Computed values

Cs2CdCl2Br2 in I4/mmm / PET-OMat-S+D3(BJ) (machine-learned potential) / elastic stiffness constant C44: 2.37 GPa / Poisson's ratio (Hill): 0.346 / longitudinal wave velocity of the polycrystalline aggregate: 2.551 km s⁻¹ / transverse wave speed cT in a polycrystalline solid: 1.238 km s⁻¹ / ΘD (elastic): 125.6 K
BaPdCdGa in R3m, #160, uniaxial strain ε = +1% along [0001] / PBEsol / electronic density of states near the Fermi level (within about 0.2 eV): 0.607 states/eV per atom / mean magnitude of the group velocity on the Fermi surface: 4.826 10⁵ m/s / ΔE vs. the undeformed cell: 0.246 meV/atom / uniaxial stress (tension positive): 0.388 GPa
CoPdP in P4/nmm / HSE06 (remark: without LO-TO splitting) / maximum zone-center phonon frequency (no LO-TO splitting): 462 cm^-1
InGa2Al2Sb5 in I-4m2, #119 / r2SCAN+D3(BJ)-ATM+SOC / calculated lowest direct bandgap: 0.500 eV
Ag6In in C2/m, #12, with the lattice vectors of Ag6Al / r²SCAN / mean nearest-neighbor separation: 2.829 Å / mean bond length between the In site and its 12 nearest neighbours: 2.893 Å
ordered LuTe0.5S0.5 in R3m, #160 / r2SCAN+D3(BJ)-ATM / volume per atom: 22.7 Å³/atom
MgZr2Rh3 in P4/mmm, #123 / r²SCAN (remark: doubtful) / ρph(300 K) in the ab plane: 20.99 micro-ohm cm / phonon contribution to the c-axis resistivity at 300 K: 50.60 micro-ohm cm / EPC constant λ: 0.488 / conduction-electron mean free path at 300 K: 8.116 nm
Co2Pt3Cu in P4/mmm, #123 / PBEsol / volume per atom: 13.1 Å³/atom
Ti4MoNi in P4/mmm, #123 / vdW-DF3-opt2 / electronic density of states near the Fermi level (within about 0.4 eV): 1.356 states/eV per atom
rocksalt indium(II) selenide / LDA / E_f: -0.45 eV/atom [measured: InSe (phase not stated): formation enthalpy = -118 kJ/mol (powder, 298.15 K, uncertainty 13 kJ/mol, auxiliary data not documented, oxygen combustion calorimetry)]
Y6LuScO2 in Fm-3m, #225 / HSEsol / volume per atom: 22.8 Å³/atom
Cu3AuN in Pm-3m / PET-OMAD-S (machine-learned potential) / volume per atom: 11.7 Å³/atom
LaCuGa2 in R-3m / HSE06 / elastic stiffness constant C13: 42.76 GPa / elastic stiffness constant C33: 117.0 GPa / elastic stiffness constant C44: 51.86 GPa / Poisson's ratio (Hill): 0.240 / longitudinal wave velocity of the polycrystalline aggregate: 4.514 km s⁻¹ / transverse wave speed cT in a polycrystalline solid: 2.639 km s⁻¹
TaV3Rh4 in I4/mmm, #139 / r²SCAN / electronic density of states near the Fermi level (within about 0.4 eV): 1.006 states/eV per atom / highest Γ-point phonon frequency of the simulation cell: 264.2 cm^-1 / excess enthalpy over a mechanical mixture of P4/mmm VRh and P4/mmm TaRh: 12.32 meV/atom
Rb2NaAlH6 in Fm-3m, #225 / LAK / directional harmonic mean hole mass ⟨1/mh*⟩⁻¹: 1.118 m_0
BaMg2SbBi in Cm / mTASK / calculated energy gap: 2.01 eV
ordered In0.2Al0.8N in R-3m, #166, (0001) biaxial strain, ε = +1.6% / r²SCAN / volume per atom: 9.4 Å³/atom
Ra2YBiO6 in C2/m, #12 / PBEsol / volume per atom: 16.1 Å³/atom
ferroelectric lithium metatantalate / r²SCAN / lattice parameter a: 5.137 Å / c-axis length: 13.80 Å / mass density: 7.452 g/cm^3 / mean nearest-neighbor separation: 1.936 Å / average distance from Li to its 6 nearest neighbors: 2.156 Å [measured: a = 5.143 Å (298 K), density = 7450 kg/m³ (single crystal, trigonal 3m)]
K3O4Br in I4/mmm / r2SCAN-L / electronic density of states near the Fermi level (within about 0.2 eV): 1.641 states/eV per atom
NiZnTe in P4/nmm, #129 / r²SCAN / mass density: 8.020 g/cm^3 / mean nearest-neighbor separation: 2.580 Å / lattice parameter a: 4.252 Å / c-axis length: 5.764 Å / mean bond length between the Zn site and its 10 nearest neighbours: 2.798 Å
Al3Tl2P3S3 in Pm, #6 / PET-OMAD-S+D3(BJ) (machine-learned potential) / Voigt–Reuss–Hill shear modulus: 19.65 GPa / aggregate Young's modulus Y (VRH): 51.79 GPa / Poisson's ratio (Hill): 0.318 / longitudinal wave velocity of the polycrystalline aggregate: 4.015 km s⁻¹ / transverse wave speed cT in a polycrystalline solid: 2.076 km s⁻¹ / ΘD (elastic): 245.2 K
silver aluminum disulfide in C2, #5 / PBEsol / volume per atom: 21.1 Å³/atom [measured: AgAlS2 (P3m1): volume = 18.14 Å³/atom (diffraction)]
CdZn2Se3 in P3m1, #156 / PBEsol / volume per atom: 24.2 Å³/atom